Fe11Ni in P-6m2 / r2SCAN / maximum atom-resolved spin moment: 2.795 μ_B
BaFe2S4 in No. 87, uniaxial strain ε = -1% along [001] / MACE-MPA-0 (machine-learned potential) / volume: 21 A^3/atom
Fe2V4O13 in No. 69 / r2SCAN / maximum atom-resolved spin moment: 3.750 μ_B
Sr2ZrNbO6 in No. 25 / PBEsol / volume: 14 A^3/atom
ordered Cd0.25Zn0.75Se in No. 6 / revPBE+D3 / calculated minimum direct energy gap: 1.298 eV [experiment: Cd0.25Zn0.75Se (alloy, F-43m): band gap 2.46 eV (film, 15 K, photoluminescence)]
RuIr2Ni3Si3 in No. 38 / PBE / D(E) averaged from about 0.2 eV below to about 0.2 eV above E_F: 0.508 states/eV per atom
Cu2InGaO4 in P2/m, -2% uniaxial strain along [100] / revPBE+D3(BJ) / energy difference ΔE with respect to the unstrained lattice: 2.530 meV per atom / tension-positive uniaxial stress: -3.213 GPa
InB5N5P in No. 38 / PBE+D3(BJ) / volume: 11 A^3/atom